DFT results

We ran r2SCAN meta-GGA on trigonal Ba2Mg(CO3)3 (P31c) and found that its mean atomic volume is 13.4 A^3/atom. We ran r2SCAN+U on triclinic iron monoxide (P-1) and found that its mean atomic volume is 10.2 A^3/atom. Experiment gives FeO (R-3m) a volume of 10.05 Å³/atom (10 K, diffraction). We ran r2SCAN meta-GGA on orthorhombic YMoC2 (Pnma) and found that its mean atomic volume is 13.0 A^3/atom. When triclinic Fe5(PO4)4 (P-1) is calculated with r2SCAN+U, the mean atomic volume is 12.2 A^3/atom. When Au6Ga5 (Cm) is calculated with r2SCAN meta-GGA, the mean atomic volume is 18.1 A^3/atom. We ran r2SCAN meta-GGA on orthorhombic MnFeGa (Pnma) and found that its mean atomic volume is 13.2 A^3/atom. When monoclinic Ge2VO6 (C2/c) is calculated with r2SCAN+U, the mean atomic volume is 12.6 A^3/atom. When trigonal YAl2Si2 (P-3m1) is calculated with r2SCAN meta-GGA, the mean atomic volume is 20.0 A^3/atom. Experiment gives it a volume of 20.06 Å³/atom (diffraction). We ran r2SCAN meta-GGA on alpha-zinc pyrovanadate and found that its mean atomic volume is 13.2 A^3/atom. Experimentally, Zn2V2O7 (C2/m) has a volume of 12.71 Å³/atom (diffraction). When tetragonal CuIn2PS2 (I-4m2) is calculated with r2SCAN meta-GGA, the mean atomic volume is 22.7 A^3/atom. We ran r2SCAN+U on Sr3Cr2O7 (I4/mmm) and found that its mean atomic volume is 12.2 A^3/atom. We ran r2SCAN meta-GGA on ZrNiAl (P-62m) and found that its mean atomic volume is 15.8 A^3/atom. We ran r2SCAN+rVV10 on tetragonal Cd4TeSeS2 (I-42m) and found that its mean atomic volume is 28.1 A^3/atom. We ran HSE06 hybrid DFT on tetragonal CdZnGe2P4 (I-4) and found that its mean atomic volume is 21.3 A^3/atom. When trigonal Sc3Ga5TaO14 (P321) is calculated with r2SCAN meta-GGA, the mean atomic volume is 11.4 A^3/atom. When NiPt4 (I4/m) is calculated with r2SCAN meta-GGA, the mean atomic volume is 14.5 A^3/atom. We ran r2SCAN meta-GGA on Li3AuBi (P21/m) and found that its mean atomic volume is 18.4 A^3/atom. We ran r2SCAN meta-GGA on orthorhombic dimanganese boride and found that its mean atomic volume is 9.2 A^3/atom. Experiment gives Mn2B (I4/mcm) a volume of 9.29 Å³/atom (diffraction). When monoclinic magnesium antimonate (C2/m) is calculated with r2SCAN meta-GGA, the mean atomic volume is 12.3 A^3/atom. In experiments on MgSb2O6 (P42/mnm), the volume is 10.97 Å³/atom (diffraction). We ran r2SCAN+U on triclinic AlVO3 (P-1) and found that its mean atomic volume is 10.4 A^3/atom. When orthorhombic GdY3V4O16 (C222) is calculated with r2SCAN+U, the mean atomic volume is 13.4 A^3/atom. When Mn2GaC MAX phase is calculated with r2SCAN meta-GGA, the mean atomic volume is 11.3 A^3/atom. When verbeekite (palladium diselenide) is calculated with r2SCAN meta-GGA, the mean atomic volume is 21.0 A^3/atom. In experiments on PdSe2 (Pbca), the volume is 21.20 Å³/atom (diffraction). When half-Heusler titanium cobalt antimonide is calculated with r2SCAN meta-GGA, the mean atomic volume is 16.7 A^3/atom. We ran r2SCAN+rVV10 on monoclinic strontium thiocyanate (C2/c) and found that its mean atomic volume is 18.6 A^3/atom. As measured, Sr(SCN)2 (C2/c) has a volume of 19.12 Å³/atom (diffraction). We ran r2SCAN meta-GGA on tetragonal Ag2HgSiTe4 (I-42m) and found that its mean atomic volume is 31.6 A^3/atom. We ran r2SCAN meta-GGA on orthorhombic KLiBeH4 (Pnma) and found that its mean atomic volume is 13.1 A^3/atom. When tetragonal MgCdZn2Se4 (I-42m) is calculated with r2SCAN meta-GGA, the mean atomic volume is 25.0 A^3/atom. We ran rev-vdW-DF2 on trigonal Bi3SeS2 (P-3m1) and found that its mean atomic volume is 28.4 A^3/atom. We ran r2SCAN meta-GGA on tetragonal Cu2InBS4 (I-42m) and found that its mean atomic volume is 17.3 A^3/atom. When MnCO3 (P2/c) is calculated with r2SCAN+U, the mean atomic volume is 10.7 A^3/atom. Experiment gives MnCO3 (R-3c) a volume of 10.28 Å³/atom (diffraction). We ran r2SCAN meta-GGA on hexagonal NaGeN (P63mc) and found that its mean atomic volume is 14.1 A^3/atom.